compound	symmetry	case	theory	remark	result	experiment
WCo7	Fm-3m	-	PBEsol+SOC	-	DOS within ~0.2 eV of E_F 1.068 states/eV per atom; maximum local spin moment 1.810 μB; maximum on-site orbital magnetic moment (absolute value) 0.085 μB	-
SrMoPO2	P4/mmm	at a pressure of 12 GPa	DFT-r2SCAN	-	cell parameter a 3.955 Å; c-axis length 4.667 Å; mass density 5.609 g/cm3; mean nearest-neighbour (NN) spacing 2.212 Å; min. Sr–1NN distance 2.796 Å; longest Sr bond length in the first coordination shell 3.059 Å	-
RuPtAl2	P4/mmm	-	DFT-PBEsol	-	V/N 14 Å³ per atom	-
hexagonal Gd2O3	-	+1.6% biaxial (11-20) strain at constant perpendicular cell length	DFT-r2SCAN	doubtful	effective mass of electrons 1.71 m_0	-
1T-TaS2	-	-	BEEF-vdW	-	B_0 32 GPa	-
BeZnTe2	P-4m2	-	WC	-	calculated band-gap energy 1.6 eV	-
C16H6F4N2O2	P2_1/c	at a pressure of 2 GPa	DFT (LDA)	doubtful	hole effective mass (harmonic mean over directions) 3.683 m_0	-
MgZrNi2	P4_2/mmc	-	DFT-HSE06	doubtful: it includes the strain energy of another functional's geometry	configurational energy (Fm-3m ordering taken as zero) 58.69 meV/atom	-
ZnSnN2	R3m	starting from the monoclinic Cm structure	rev-vdW-DF2	-	V/N 14 Å³ per atom	-
Ta2Ni5Pd5	Pmmm	-	DFT-PBEsol	-	formation enthalpy -0.3 eV per atom	-
Hf5FeAg4	P4/mmm	-	DFT-HSE06	doubtful: the cell isn't fully relaxed	total magnetic moment per atom 0.0 μ_B/atom	-
Sr2HgSn	P4/mmm	33% unlike-species pairs, P4/mmm ordering	DFT-r2SCAN	-	mass density 6.388 g/cm3; mean nearest-neighbour (NN) spacing 3.456 Å	-
Nb6IrCo	I4/mmm	-	DFT-PBEsol	-	formation enthalpy -0.1 eV per atom	-
CaAuZn2Ge	I4mm	-	vdW-DF-cx	-	formation enthalpy -0.5 eV per atom	-
Sc3VRu4	R-3m	ε_biax = +0.75% in the (0001) plane	WC	-	DOS within ~0.2 eV of E_F 0.595 states/eV per atom	-
Ti4CN3	Cmmm	uniaxial strain ∥ [010]: +1.6%	DFT-HSE06	-	calculated band-gap energy 0.0 eV	-
C6H8As2	P2_1/c	at a pressure of 4 GPa	DFT (LDA)	-	calculated lowest direct band-gap energy E_dir 0.811 eV	-
Hf5Ir4Co	P4/mmm	-	DFT-r2SCAN	not the ground state	total magnetic moment per atom 0.2 μ_B/atom	-
Cr2Co3Sn2	R3m	-	DFT-PBEsol	-	cell parameter a 4.126 Å; c-axis length 19.88 Å; mass density 8.809 g/cm3; mean nearest-neighbour (NN) spacing 2.482 Å; min. Cr–1NN distance 2.440 Å; longest Cr bond length in the first coordination shell 2.841 Å	-
TiW2CrCo8	P3m1	-	DFT-PBEsol	-	V/N 11 Å³ per atom	-
Sc4PdAu2Ga	R-3m	-	HSE12s	-	V/N 19 Å³ per atom	-
Ca2Al2Te5	P-3m1	-	HSE06+D3	-	calculated band-gap energy 1.1 eV	-
NbSnS2Se2	C2/m	strained +1.5% in shear between [010] and [001]	r2SCAN+rVV10	-	DOS within ~0.2 eV of E_F 0.416 states/eV per atom	-
Au3Ag2Zn	Cmmm	-	DFT-r2SCAN	-	formation enthalpy -0.1 eV per atom	-
zinc-blende MgTe	-	at a pressure of 4.5 GPa	DFT-PBEsol	-	V/N 30 Å³ per atom	MgTe (P63mc) at ambient pressure: volume 33.00 Å³/atom (diffraction)
VNbO4	Cmm2	spins up-up-down	DFT-PBEsol	-	total magnetic moment per atom 0.1 μ_B/atom	-
Ru4AgGa5	P4/mmm	-	SG4	-	calculated band-gap energy 0.0 eV	-
LiNbO3-type MgTiO3	R3c	ε_biax = -1% in the (0001) plane	HLE16	doubtful	effective mass of electrons 2.23 m_0	-
Pu3Al	P4mm	-	DFT-r2SCAN	-	total magnetic moment per atom 0.0 μ_B/atom	-
CsRbNiF5	Imm2	-	DFT-r2SCAN	-	total magnetic moment per atom 0.1 μ_B/atom	-
RuMn2Al3	P4/mmm	-	SevenNet-0 (machine-learned potential)	-	formation enthalpy -0.4 eV per atom	-
CaOsFeP2	I-4m2	-	MACE-MPA-0 (machine-learned potential)	-	frequency of the lowest Γ-point optical mode (negative values denote imaginary frequencies) 133.6 cm⁻¹	-